First-principles data

formula & symmetry & case & method & remark & result & experiment \\
\hline
PtRu₁₁ & Pmm2 & +1.5% uniaxial deformation along [100] & DFT-r2SCAN & - & longest Pt–neighbour distance in the first coordination sphere 2.749 angstrom; average Poisson strain -0.375 % & - \\
Sc₂YN₃ & P3̄m1 & - & DFT-r2SCAN & - & K0 195 GPa & - \\
InVO₄ (indium vanadate) & Cmmm & lattice fixed to that of GaVO₄ & DFT-PBE & - & calculated min. direct gap 0.764 eV & - \\
Ba3AsPO8 & R3m & +1.5% uniaxial strain along [0001] & DFT-PBE & - & mean atomic volume 15.9 Å3/atom & - \\
MoSe2 & - & sheet, on the lattice of MoS2 & revPBE+SOC & - & VBM depth below vacuum 4.95 eV & - \\
cubic perovskite cesium tin fluoride & - & - & LAK & - & calculated energy gap 1.90 eV & - \\
ZnMgO₂ & Pmc2₁ & +2% uniaxial deformation along [100] & DFT-PBEsol & - & calculated min. direct gap 2.004 eV & ZnMgO2 (alloy, P63mc): band gap 4.5 eV (film) \\
CuIrGe₂ & Pnnm & - & DFT-PBEsol & - & mean atomic volume 15.6 Å3/atom & - \\
Ta₂NbTi₂C₅ & R3m & - & AM05 & - & electronic DOS in a window of about ±0.2 eV centered on the Fermi energy 0.308 states/eV per atom & - \\
GeTiO₃ & P4mm & - & DFT-PBE & - & calculated energy gap 1.74 eV & - \\
ZnTe & - & sheet & DFT-PBEsol & - & avg. NN distance rNN 2.680 angstrom; separation of the outermost nuclei along the surface normal 3.349 angstrom; lattice parameter a 4.185 angstrom; avg. NN distance at the Zn site (8 neighbors) 2.820 angstrom & - \\
TaGe₂ (tantalum digermanide) & P6₂22 & +0.5% uniaxial deformation along [0001] & DFT-r2SCAN & - & average Poisson strain -0.099 % & - \\
SnGeSe4 & P2/m & - & PBE+D3(BJ) & - & lattice parameter a 5.915 angstrom; b lattice parameter 3.723 angstrom; unit-cell parameter c 6.467 angstrom; ρ_calc 5.915 g/cm^3; avg. NN distance rNN 2.620 angstrom; conventional-cell β 90.04 degrees & - \\
NaZnSb (sodium zinc antimonide) & P4/nmm & - & DFT (LDA) & - & electronic DOS in a window of about ±0.2 eV centered on the Fermi energy 0.104 states/eV per atom & - \\
SiC & Imm2 & -4.5% biaxial strain in the (001) plane & GFN1-xTB (tight binding) & - & calculated energy gap 0.38 eV & unstrained SiC (3C): band gap 2.3 eV (indirect; same value listed for 0 K and room temperature) \\
WS₂ (tungsten disulfide) & - & two-dimensional crystal & DFT-r2SCAN & - & E_vac − E_CBM 4.03 eV & - \\
KBiO₃ (potassium bismuthate) & R3̄c & - & DFT-r2SCAN & - & calculated energy gap 0.16 eV & KBiO3 (phase not stated): band gap 2.04 eV \\
TiZrHf₂O₈ & P4̄2m & (001) in-plane biaxial strain of -1.2% & DFT-PBEsol & - & mean atomic volume 10.4 Å3/atom & - \\
Na2Ti2Sb2O & I4/mmm & +3.6% biaxial strain in the (110) plane, other dimensions held & DFT (LDA) & - & net spin moment 0.00 μB/atom & - \\
Cu₂Rh & P3̄m1 & - & DFT-r2SCAN & - & electronic DOS in a window of about ±0.2 eV centered on the Fermi energy 0.787 states/eV per atom & - \\
NbTaLi₂O₆ & R3 & (0001) in-plane biaxial strain of +1.6% & PBEsol0 & - & calculated min. direct gap 5.684 eV & - \\
Ga2Se3 & R-3c & - & PBEsol+D3(BJ) & doubtful: it includes the strain energy of another functional's geometry & enthalpy of formation -0.44 eV/atom & Ga2Se3 (phase not stated): formation enthalpy -405.85 kJ/mol (298 K) \\
H₄FeMnO₄ & P2/m & - & DFT (LDA) & not the ground state & mean atomic volume 7.6 Å3/atom & - \\
ScMn2NbO6 & R3 & - & PBE+U & - & enthalpy of formation -2.88 eV/atom & - \\
Ga₂InAs₃ & Pm & Pm atomic arrangement with 44% mixed pairs & DFT-PBEsol & - & enthalpy of formation -0.26 eV/atom & - \\
PbCdO₂ & P4mm & at 4.5 GPa & rev-vdW-DF2 & - & volume strain εV -10.92 % & - \\
Ni₃Pd₃FeMn & P4mm & - & MACE-MPA-0 (machine-learned potential) & without LO-TO splitting & highest phonon wavenumber at q = 0 (without LO–TO splitting) 238 cm^-1 & - \\
Mo₂W₂S₃Se₅ & P3m1 & - & PBE+D3(BJ) & - & directional harmonic mean hole mass ⟨1/mh*⟩⁻¹ 0.933 mₑ & - \\
TaBaO₃ & Pm3̄m & - & DFT-PBEsol & - & lowest zone-centre optic mode frequency (negative when imaginary) 122.7 cm^-1 & - \\
AuCrO2 & R-3m & - & DFT-PBEsol & not the ground state & mean atomic volume 11.8 Å3/atom & - \\
NaCl-type cadmium selenide & - & - & DFT-PBEsol & without LO-TO splitting & highest phonon wavenumber at q = 0 (without LO–TO splitting) 103 cm^-1 & CdSe (wurtzite, P63mc): zone-centre TO phonon 166 cm⁻¹ (single crystal, A1) \\
AgPdMg₂ & P4/mmm & - & DFT-r2SCAN & - & electronic DOS in a window of about ±0.2 eV centered on the Fermi energy 0.328 states/eV per atom; mean Fermi speed 10.05 10⁵ m/s & - \\